Calculated properties

At the BEEF-vdW against the same mixture relaxed again level, Nb6Si (C2/m) (compare: mixture) shows an energy in BEEF-vdW above the mixture of its competing phases of 9 meV per atom.
According to r²SCAN+rVV10, ZrZn3S5 (Pmn21, orthorhombic) (no spin) has a density of 4.07 g/cm³ and a cohesive energy of 4.15 eV/atom.
At the r²SCAN level, Au4Nb (I4/mmm, tetragonal) shows an energy of formation of -0.10 eV/atom.
At the r²SCAN level, GaZnMn6Nb6Si4 (P-62m, hexagonal) shows a net moment of 0.95 μB/atom.
According to r²SCAN, CuSi3 (Pmma, orthorhombic) has a density of 3.50 g/cm³, an energy above competing phases of 36 meV/atom, a cohesive energy of 4.46 eV/atom and a states at Fermi level of 0.10 per eV per atom.
At the r²SCAN level, La2BaSe4 (I-42d, tetragonal) shows a net moment of 0.00 μB/atom.
According to r²SCANh, olivine-type Al2MgS4 has a volume of 19.1 Å³/atom. As measured, it has a volume of 19.10 Å³/atom (diffraction).
According to r²SCAN, luzonite (Cu3AsS4) has a density of 4.51 g/cm³, an energy above competing phases of 22 meV/atom and a cohesive energy of 3.58 eV/atom. Experimentally, it has a density of 4.478 g/cm³ (luzonite, X-ray density).